Calculated properties

ordered In<sub>0.4</sub>Al<sub>0.6</sub>P<sub>0.6</sub>As<sub>0.4</sub> (R3m) / r2SCAN / density 3.912 g/cc / average nearest-neighbor distance ⟨d<sub>NN</sub>⟩ 2.432 Å / unit-cell edge length a 4.045 Å / unit-cell edge length c 49.72 Å / ⟨d<sub>NN</sub>⟩ (Al site, 4-fold coordination) 2.435 Å
zinc blende BeS (F-43m) / QSGW / theoretical direct band gap 7.746 eV
MgV<sub>2</sub>O<sub>6</sub> (Amm2) / HSE06 / average volume per atom 15 Å3/atom; vs measured: MgV2O6 (C2/m): volume = 11.28 Å³/atom (diffraction)
CoP (I4<sub>1</sub>md) / r2SCAN / lowest q = 0 optical phonon frequency ν<sub>opt</sub> (minus sign if imaginary) 111.1 cm-1
InAl<sub>2</sub>NAs<sub>2</sub> (Imm2), biaxial ε<sub>∥</sub> = -1.5%, (100) plane / PET-OMat-S (machine-learned potential) / total energy per atom referenced to zero strain 4.897 meV/atom / mean in-plane normal stress in the tension-positive convention -2.572 GPa
CaCuTeF (P4/nmm), biaxial ε<sub>∥</sub> = +1.5%, (001) plane / HSE06 / theoretical bandgap energy 2.6 eV
PbSn4SeTe4 (I4/mmm) / HLE17 / m<sub>e</sub>* 0.20 m0
Ca<sub>3</sub>Tl<sub>3</sub>SeS<sub>2</sub>Cl<sub>3</sub> (Cm), -2% uniaxial strain parallel to [100] / rVV10 / total energy per atom referenced to zero strain 1.463 meV/atom / uniaxial normal stress (compression negative) -0.818 GPa